At the EAM (force field) level, tetragonal NiCo2Pt [P4/mmm] (remark: without LO-TO splitting) shows a highest optical phonon frequency at Γ of 282 cm⁻¹.

According to LDA, trigonal CaCu2Se2 [P-3m1] has an enthalpy of formation of -0.86 eV/atom.

At the r2SCAN level, tetragonal TiAu4 [I4/m] (+1.6% (110) biaxial strain) shows a cell length c of 4.035 Å, a density of 16.17 g/cm³, an average distance from each atom to its closest neighbor of 2.820 Å, a shortest center-to-vertex distance in the Au coordination polyhedron of 2.811 Å, a maximum first-shell bond length around gold of 3.097 Å and a relative change in the (110) interplanar spacing of -1.910 %. In experiments on unstrained TiAu4 (NiMo4 type, I4/m), c = 4.002 Å.

At the DD-r2SCANH level, monoclinic La3Tl3S3TeSe2 [Cm] (strained +1.8% in shear between [100] and [010]) shows a theoretical direct band gap of 2.837 eV.

According to SevenNet-0 (machine-learned potential), NaLiO2 [P63/mmc] has a B0 of 46 GPa.

At the r2SCAN+SOC level, orthorhombic Ta6AgAu3 [Amm2] shows an average DOS within approximately ±0.2 eV of the Fermi level of 0.578 states/eV per atom.

According to r2SCAN, rhombohedral KTlPb2Cl6 [R3] has a frequency of the lowest Γ-point optical mode (negative values denote imaginary frequencies) of 38.80 cm⁻¹, an average high-frequency dielectric constant of 3.514, an orientationally averaged refractive index in the long-wavelength limit of 1.875 and an optical anisotropy Δn (ne − no) of -0.029.

According to r2SCAN, Ca4MgAg [P4/mmm] has a ρab (phonon-limited, 300 K) of 13.48 μΩ·cm, a phonon resistivity ρph parallel to c at T = 300 K of 14.62 μΩ·cm, an electron-phonon coupling constant λ of 0.237 and an electronic mean free path ℓ at 300 K of 12.05 nm.

According to HSEsol, rhombohedral Ti2CO [R3m] has a theoretical VBM–CBM gap of 0.00 eV.

At the optB88-vdW level, tetragonal ScZrTi2P2 [I4mm] shows an enthalpy of formation of -1.20 eV/atom.

According to r2SCAN, Ca [Im-3m] has a mean atomic volume of 43.5 A^3/atom. Measurements on Ca (Fm-3m) find a volume of 43.34 Å³/atom (diffraction).

At the r2SCAN level, rhombohedral Ru2Pt3 [R-3m] (+2.4% (0001) biaxial strain) shows a frequency of the lowest Γ-point optical mode (negative values denote imaginary frequencies) of 54.86 cm⁻¹.

At the r2SCAN level, monoclinic MoWTi2Si2Ge6 [C2] shows a density of 7.981 g/cm³, an average distance from each atom to its closest neighbor of 2.557 Å, an a of 8.645 Å, a unit-cell parameter b of 8.633 Å, a cell length c of 4.837 Å and a β (conventional cell) of 90.05 degrees.

At the HSE06 level, tetragonal AuCuGa2Se4 [I-42m] shows an enthalpy of formation of -0.51 eV/atom.

At the r2SCAN level, triclinic Cd2Mg3ZnO6 [P1] (remark: without LO-TO splitting) shows a highest optical phonon frequency at Γ of 561 cm⁻¹.

At the r2SCAN level, trigonal In3GaB2P6 [P3m1] shows a mean atomic volume of 20.0 A^3/atom.

According to PBEsol, cubic Mg2GeO4 [Fd-3m] (P = 3 GPa) has a frequency of the lowest Γ-point optical mode (negative values denote imaginary frequencies) of 207.8 cm⁻¹, an orientation-averaged phonon thermal conductivity at 300 K of 37.50 W/m·K and a κl,avg (300 K, no isotope scattering) of 39.30 W/m·K.

According to AM05, Mg6La4CuAg [Fmm2] has an enthalpy of formation of -0.06 eV/atom.

According to HISS+SOC, LaSeCl [Pnma] has a theoretical VBM–CBM gap of 2.33 eV.

According to r2SCAN, tetragonal Zr2RuSi2 [P4/mbm] has a ρab (phonon-limited, 300 K) of 62.16 μΩ·cm, a phonon resistivity ρph parallel to c at T = 300 K of 43.04 μΩ·cm, an electron-phonon coupling constant λ of 0.262 and an electronic mean free path ℓ at 300 K of 7.355 nm.

At the PBEsol level, fluorite-type SrCl2 shows a static εr of 7.8. In the lab, it shows a static permittivity of 9.2 (fluorite, 298 K).

At the PET-MAD-S 1.6 (machine-learned potential) level, cubic RhLiCu4 [F-43m] shows an enthalpy of formation of 0.02 eV/atom.

At the TPSSh level, monoclinic KRbTl2O2 [Cm] (-1.6% (010) biaxial strain) shows a theoretical direct band gap of 2.414 eV.

According to r2SCAN+D3(BJ), hexagonal PCl3 [P63] (P = 1 GPa) (remark: without LO-TO splitting) has a highest optical phonon frequency at Γ of 500 cm⁻¹.

According to GFN1-xTB (tight binding), trigonal Sn3Ge8Si [P3m1] (strained +4.5% in shear between [11-20] and [0001]) (remark: without LO-TO splitting) has a highest optical phonon frequency at Γ of 320 cm⁻¹.

At the PET-OMAD-S (machine-learned potential) level, cubic ordered Mg2Sn0.75Ge0.25 [Pm-3m] shows a modulus of rigidity (Hill average) of 25.08 GPa, an E_VRH of 62.22 GPa, a Γ-point frequency of the computational cell's topmost phonon branch of 274.6 cm⁻¹, an energy relative to the composition-weighted average of Mg2Ge and Mg2Sn in their Fm-3m forms of 9.967 meV atom⁻¹, a Poisson's ratio νH in the Hill approximation of 0.240 and a polycrystalline longitudinal elastic wave velocity vl of 4.566 km s⁻¹.

According to PBEsol, orthorhombic Mn2FeSi3 [Cmmm] has a magnetic moment of 0.77 μB/atom.

At the LDA level, tetragonal Ba3BeN2O [P4/mmm] (remark: without LO-TO splitting) shows a highest optical phonon frequency at Γ of 1209 cm⁻¹.

According to HSE06+BSE, M'-type YTaO4 (strained +1.5% in shear between [010] and [100]) has a ground-state direct-exciton binding energy of 1.109 eV, an energy of the first bright exciton of 5.500 eV and a refractive index n at 589 nm with electron-hole interaction of 2.183.

According to MACE-MPA-0 (machine-learned potential), Ge7Si3 [R3m] has an enthalpy of formation of 0.02 eV/atom.

At the PBEsol level, tetragonal AgCuMgSnTe4 [I-4] shows a frequency of the lowest Γ-point optical mode (negative values denote imaginary frequencies) of 33.93 cm⁻¹.

According to PBEsol, trigonal Ga3Al3P2Sb4 [P3m1] has an enthalpy of formation of -0.17 eV/atom.